PBEsol gives the (100) surface of Ta3Ga2 (P4/mbm) (10.3 Å film) a specific surface energy of 2.92 J m⁻².
SevenNet-l3i5 (machine-learned potential) predicts that LiAgTaNbO6 (No. 146) has an elastic constant C44 of 22.61 GPa, a highest Gamma-point phonon wavenumber of the calculated cell of 867.8 cm^-1, a Li2TaNbO6–Ag2TaNbO6 mixing energy (R3 endmembers as reference) of 17.78 meV per atom, a ν_VRH of 0.330, a longitudinal sound velocity vl (polycrystalline) of 4.522 km s⁻¹ and a polycrystalline shear wave velocity of 2.278 km s⁻¹.
PBEsol gives the (11-20) surface of GaBSb2 (R3m) (6.0 Å film) (remark: doubtful) an average DOS within approximately ±0.2 eV of the Fermi level of 0.120 states/eV per atom.
r2SCAN+rVV10 predicts that a sheet of MnS2 (P-1) (1 layer) has an E_vac − E_VBM of 6.09 eV.
LDA predicts that Zr2CS MAX phase has an average DOS within approximately ±0.4 eV of the Fermi level of 0.231 states/eV per atom.
PBEsol gives Zn substituting for Ga (site 3 of 5) in Ga5AlN6 (Cm) (10% Zn) (remark: doubtful) a total magnetic moment per cell of 0.000 μB and a maximum spin magnetic moment on a single atom of 0.000 μB.
PW91 gives W substituting for Zr (next to 6 Ge and 4 Si) in ZrTiSi2Ge2 (P2) (1 in 4) an average DOS within approximately ±0.4 eV of the Fermi level of 0.300 states/eV per atom.
PBEsol predicts that CrTiCN (No. 160) (at a (0001) biaxial strain of +2%) (remark: not the ground state) has a cell length a of 3.019 angstrom and a c-axis lattice parameter of 13.99 angstrom.
PBEsol predicts that a neutral sulfur vacancy defect in MnS (No. 166) (supercell of 28 atoms, under manganese-rich conditions) has a defect formation energy of 2.00 eV.
PBE gives the (111) surface of Cs2TaCl6 (Fm-3m) (12.3 Å film) a WF of 3.20 eV.
PET-OMAD-S (machine-learned potential) gives As substituting for Te (site 2 of 3) in WMoSeTe3 (P3m1) (1 in 12) (remark: doubtful: it includes the strain energy of another functional's geometry) a substitutional energy of 0.28 eV.
HSE06 predicts that a neutral In vacancy in Ba4In2S5Te2 (P4/mbm) (26-atom cell) has a calculated widest band gap in the vicinity of the Fermi level of 1.255 eV, a calculated ε(lowest unoccupied) − ε(highest occupied) of 0.680 eV, a total magnetic moment per cell of 2.999 μB and a maximum spin magnetic moment on a single atom of 0.431 μB.
revPBE gives a neutral magnesium vacancy defect (site 1 of 2) in Mg2SnSiN4 (No. 82) (32-atom supercell, elemental reference states) (remark: doubtful: it includes the strain energy of another functional's geometry) a defect formation energy of 5.30 eV.
rev-vdW-DF2 gives a 2D sheet of CrSBr (No. 59) (2 layers thick) an E_vac − E_VBM of 5.88 eV.
r2SCAN+D3(BJ) gives Th4O4Se3S (No. 107) (remark: doubtful: it includes the strain energy of another functional's geometry) a ThOSe–ThOS mixing energy (P4/nmm endmembers as reference) of 7.384 meV per atom.
PBEsol gives the (1 1 0) face of MoRu (No. 221) (slab thickness = 11.0 Å) (remark: doubtful: it includes the strain energy of another functional's geometry) a specific surface energy of 1.99 J m⁻².
SevenNet-l3i5 (machine-learned potential) predicts that YAlO3 (No. 74) has a V/N of 10.5 Å3/atom. Experiment gives YAlO3 (P63/mmc) a volume of 12.34 Å³/atom (diffraction).
PW91 predicts that the (100) surface of TiNbSi2 (Immm) (3.6 Å film) has an average DOS within approximately ±0.2 eV of the Fermi level of 1.159 states/eV per atom.
LDA predicts that C15 ZrMo2 (Fd-3m) has an average DOS within approximately ±0.4 eV of the Fermi level of 0.634 states/eV per atom.
RPBE gives the (001) surface of FeB-type TiSi (Pnma) (5.0 Å film) (remark: doubtful: it includes the strain energy of another functional's geometry) a specific surface energy of 2.28 J m⁻².
r2SCAN predicts that ZnAlInSe4 (I-4) has a cell length a of 5.592 angstrom and a c-axis lattice parameter of 11.51 angstrom.
PBE gives the (1 0 0) face of CoPtGeSi (No. 4) (slab thickness = 14.4 Å) a specific surface energy of 0.68 J m⁻².
PBEsol gives MgGdGa (No. 189) a maximum spin magnetic moment on a single atom of 6.971 μB.
PBE predicts that the (001) surface of IrPd2NiGe2 (P-4m2) (12.7 Å film) has a WF of 4.60 eV.
PBEsol gives the (0 1 0) face of Ta2O5 (No. 59) (slab thickness = 13.0 Å) a specific surface energy of 0.77 J m⁻².
vdW-DF2 gives a 2D sheet of B2CTe (No. 156) (5 layers thick) (remark: doubtful: differences from other cells or methods may come from unequal k-meshes, smearings or other settings) an average DOS within approximately ±0.2 eV of the Fermi level of 0.233 states/eV per atom.
PBEsol gives the (11-20) face of CuPt-ordered InGaP2 (slab thickness = 8.1 Å) an E_vac − E_VBM of 5.35 eV.
PBE predicts that the (0 1 0) face of BeZn2S2Te (No. 44) (slab thickness = 3.9 Å) has an electron affinity χ of 2.85 eV.
PBEsol predicts that In10AlGaN12 (I-42m) has a density ρ of 6.671 g/cm3, a mean NN distance of 2.101 angstrom, a cell length a of 4.886 angstrom, a c-axis lattice parameter of 29.47 angstrom, a mean Al–neighbor distance (4 nearest neighbors) of 1.942 angstrom and a mean Ga–neighbor distance (4 nearest neighbors) of 2.006 angstrom.
BLYP predicts that a substitutional silicon impurity at the phosphorus site (site 6 of 6) in In2Ga3AlP6 (No. 8) (16.7% Si substitution) has a calculated ε(lowest unoccupied) − ε(highest occupied) of 0.000 eV.
r2SCAN predicts that a sheet of TiSnS2Se2 has a cell length a of 3.615 angstrom, a b of 6.429 angstrom, a mean NN distance of 2.519 angstrom, a distance between the outermost atomic planes of 2.964 angstrom and a mean Ti–neighbor distance (6 nearest neighbors) of 2.531 angstrom.
SevenNet-l3i5 (machine-learned potential) predicts that SrZnAlSi2 (P3m1) has a Voigt–Reuss–Hill shear modulus of 20.48 GPa, a modulus of elasticity (Hill average) of 54.55 GPa, an elastic constant C11 of 95.69 GPa, an elastic constant C12 of 37.11 GPa, an elastic constant C13 of 34.36 GPa and an elastic constant C33 of 85.09 GPa.